Computed values

We ran LDA on cubic Ba4 Bi3 in I$\bar{4}$3d, No. 220 (remark: doubtful: the average over energy may be far from the value at the Fermi level itself, and can even change the other way) and found that its density of states within about 0.4 eV of the Fermi level is 0.601 states/eV per atom.
When cubic Co1 Ni1 in Fd$\bar{3}$m, No. 227 is calculated with PBEsol, the density of states within about 0.4 eV of the Fermi level is 1.199 states/eV per atom, the spin polarisation near the Fermi level is -63.90 %, the largest spin moment on one atom is 1.598 μB and the energy relative to the R-3m order is -0.282 meV/atom. When Co1 Ni1 (alloy, Fm-3m) is measured, the ordered moment is 1.8 μB (for Co, neutron diffuse scattering).
When KCo2In9 in P6/mmm (at 2 GPa) is calculated with r2SCAN, the density of states within about 0.4 eV of the Fermi level is 0.269 states/eV per atom.
We ran LDA on Zr2CN in P4/mmm and found that its density of states within about 0.4 eV of the Fermi level is 0.255 states/eV per atom.
When trigonal Hf1 N2 V1 in P3m1, No. 156 is calculated with vdW-DF-cx, the density of states within about 0.4 eV of the Fermi level is 0.563 states/eV per atom.
We ran RPBE on orthorhombic Ag2 Cu7 Ni1 Pt2 in Pmm2, No. 25 (under biaxial strain of +2% in the (001) plane) and found that its density of states within about 0.4 eV of the Fermi level is 0.444 states/eV per atom.
When cubic Ga4 Mn1 in Im$\bar{3}$m, No. 229 (uniaxial [111] strain of +3%) is calculated with PBEsol, the density of states within about 0.4 eV of the Fermi level is 0.372 states/eV per atom and the largest spin moment on one atom is 1.274 μB. Experimentally, unstrained Ga4 Mn1 (cubic PtHg4 type, Im-3m) has an ordered moment of 0.8 μB (for Mn, 1.5 K, neutron powder diffraction).
When MnB2 in P6/mmm (+0.75% biaxial strain in the (0001) plane) is calculated with PBEsol, the density of states within about 0.4 eV of the Fermi level is 0.267 states/eV per atom, the largest spin moment on one atom is 2.150 μB, the energy relative to the unstrained cell is 1.240 meV/atom and the mean in-plane stress, positive in tension is 4.655 GPa. Experiment gives unstrained MnB2 (P6/mmm) an ordered moment of 2.6 μB (for Mn, 77 K).
We ran PBEsol on hexagonal Cr1 Hf1 N2 in P$\bar{6}$, No. 174 (remark: not the ground state; doubtful) and found that its density of states within about 0.4 eV of the Fermi level is 0.438 states/eV per atom.
When PdCrO2 in C2/m is calculated with PBE (remark: doubtful: the average over energy may be far from the value at the Fermi level itself, and can even change the other way), the density of states within about 0.4 eV of the Fermi level is 0.324 states/eV per atom.
We ran PBE on RuCo2NiSi8 in C2/m (remark: doubtful: the average over energy may be far from the value at the Fermi level itself, and can even change the other way) and found that its density of states within about 0.4 eV of the Fermi level is 0.373 states/eV per atom.
When Ti2WMoTe8 in P-6m2 (+1.6% uniaxial strain along [1-100]) is calculated with r²SCAN+rVV10, the density of states within about 0.4 eV of the Fermi level is 0.322 states/eV per atom.
We ran r2SCAN on V5B2Si in I4/mcm (-1% uniaxial strain along [001]) and found that its density of states within about 0.4 eV of the Fermi level is 0.431 states/eV per atom, its energy relative to the unstrained cell is 1.444 meV/atom and its uniaxial stress, positive in tension is -4.034 GPa.
We ran PBEsol on tetragonal O4 Rh1 Sb1 in I4$_{1}$md, No. 109 and found that its density of states within about 0.4 eV of the Fermi level is 0.148 states/eV per atom.
We ran PBEsol on trigonal Nb1 S4 Se4 Ta3 in P3m1, No. 156 (remark: doubtful) and found that its density of states within about 0.4 eV of the Fermi level is 0.655 states/eV per atom.
When tetragonal Nb1 O9 Sr3 Ti2 in P4/mmm, No. 123 is calculated with LDA, the density of states within about 0.4 eV of the Fermi level is 0.163 states/eV per atom.
When hexagonal Hg3 In1 Na8 Pb4 in P$\bar{6}$m2, No. 187 ((0001) biaxial strain, ε$_{∥}$ = +3%, ε$_{⊥}$ = 0) is calculated with PBEsol+D3(BJ), the density of states within about 0.4 eV of the Fermi level is 0.341 states/eV per atom.
When hexagonal Al9 Mn1 Mo1 Zn1 in P$\bar{6}$m2, No. 187 is calculated with PBEsol, the density of states within about 0.4 eV of the Fermi level is 0.459 states/eV per atom, the spin polarisation near the Fermi level is -11.00 % and the largest spin moment on one atom is 1.542 μB.
We ran PBE on hexagonal Ca1 Mg4 Ta1 in P$\bar{6}$m2, No. 187 (using the CaMg$_{4}$Hf cell parameters) and found that its density of states within about 0.4 eV of the Fermi level is 0.827 states/eV per atom.
We ran r2SCAN on trigonal Co8 Nb1 Ta2 Ti1 in P3m1, No. 156 (remark: doubtful) and found that its density of states within about 0.4 eV of the Fermi level is 1.255 states/eV per atom, its spin polarisation near the Fermi level is -20.17 % and its largest spin moment on one atom is 1.532 μB.
When monoclinic C1 Hf3 Mo3 N5 in P2/m, No. 10 is calculated with PBEsol, the density of states within about 0.4 eV of the Fermi level is 0.393 states/eV per atom.
When monoclinic Nb7 Ni1 Si8 in Pm, No. 6 is calculated with r2SCAN, the density of states within about 0.4 eV of the Fermi level is 0.433 states/eV per atom.
When orthorhombic Mn2 N1 Zn2 in Cmmm, No. 65 is calculated with PBE, the density of states within about 0.4 eV of the Fermi level is 0.604 states/eV per atom and the largest spin moment on one atom is 3.582 μB.
We ran PBE on orthorhombic O8 Ti2 V1 W1 in Pmmm, No. 47 (under uniaxial strain of -1.5% in the [100] direction, other dimensions fixed) and found that its density of states within about 0.4 eV of the Fermi level is 0.476 states/eV per atom, its spin polarisation near the Fermi level is 50.87 %, its largest spin moment on one atom is 1.239 μB, its energy relative to the unstrained cell is 3.207 meV/atom and its uniaxial stress, positive in tension is -5.863 GPa.
We ran r2SCAN on Sr3CuFe2O6 in P4/mmm and found that its density of states within about 0.4 eV of the Fermi level is 0.222 states/eV per atom, its spin polarisation near the Fermi level is -43.00 % and its largest spin moment on one atom is 2.969 μB.
We ran PBEsol on trigonal Al10 Nb1 Ti1 in P312, No. 149 (remark: doubtful) and found that its density of states within about 0.4 eV of the Fermi level is 0.626 states/eV per atom.
When orthorhombic Ag3 In1 O2 in Cmme, No. 67 (under 2 GPa) is calculated with r2SCAN, the density of states within about 0.4 eV of the Fermi level is 0.132 states/eV per atom.
We ran PBEsol on monoclinic Hf1 Mo1 O8 Ru2 in P2/m, No. 10 and found that its density of states within about 0.4 eV of the Fermi level is 0.716 states/eV per atom.
When VW2N3 in R32 (+2.4% biaxial strain in the (0001) plane) is calculated with PBE, the density of states within about 0.4 eV of the Fermi level is 0.521 states/eV per atom.
We ran TPSS on orthorhombic Hg1 Mg5 O6 in Cmmm, No. 65 and found that its density of states within about 0.4 eV of the Fermi level is 0.022 states/eV per atom.
When tetragonal Ag2 Cd3 Cu7 in P$\bar{4}$m2, No. 115 (using the Au$_{3}$Ag$_{2}$Cu$_{7}$ cell parameters) is calculated with PBEsol (remark: doubtful), the density of states within about 0.4 eV of the Fermi level is 0.306 states/eV per atom.
When TiRu3O8 in P2/m is calculated with PBE, the density of states within about 0.4 eV of the Fermi level is 0.587 states/eV per atom.